## matlockite-type BaClF in P4/nmm, No. 129
r2SCAN meta-GGA results
second-order elastic constant C44: 21.2 GPa
measured: C44 = 20.4 GPa (sound velocities)

## fcc Pb
r2SCAN meta-GGA results
second-order elastic constant C44: 17.4 GPa
second-order elastic constant C66: 17.4 GPa
measured: C44 = 14.4 GPa (fcc, single crystal, 298 K)

## α-AlC2Ti3
r2SCAN meta-GGA results
second-order elastic constant C44: 128 GPa

## L12 NbRh3
r2SCAN meta-GGA results
second-order elastic constant C44: 192 GPa
second-order elastic constant C66: 192 GPa

## β-brass (CuZn)
r2SCAN meta-GGA results
second-order elastic constant C44: 96.9 GPa
second-order elastic constant C66: 96.9 GPa
measured: C44 = 82.4 GPa (experiment)

## MoB-type BW
r2SCAN meta-GGA results
second-order elastic constant C44: 242 GPa
second-order elastic constant C66: 269 GPa

## α-BiB3O6 in C2
r2SCAN meta-GGA results
second-order elastic constant C44: 14.5 GPa
second-order elastic constant C66: 72.7 GPa

## B4Re in P6_3/mmc, No. 194
r2SCAN meta-GGA results
second-order elastic constant C44: 190 GPa

## NaCl-type SSm, 4f electrons treated as valence
revPBE results
second-order elastic constant C44: 28.6 GPa
second-order elastic constant C66: 28.6 GPa
measured: C44 = 26.9 GPa (cubic)

## β-AgI in P6_3mc, No. 186
r2SCAN meta-GGA results
second-order elastic constant C44: 4.1 GPa
second-order elastic constant C66: 4.5 GPa
measured: C44 = 3.73 GPa (295 K), C66 = 3.99 GPa (wurtzite, 298 K)

## CdSb in Pbca, No. 61
r2SCAN meta-GGA results
second-order elastic constant C44: 15.1 GPa
second-order elastic constant C66: 23.5 GPa

## Fe5O12Tb3 in Ia-3d, No. 230
r2SCAN meta-GGA results
second-order elastic constant C44: 75.4 GPa
second-order elastic constant C66: 75.4 GPa

## PdCrO2 in R-3m
r2SCAN meta-GGA results
second-order elastic constant C44: 47.7 GPa
second-order elastic constant C66: 77.8 GPa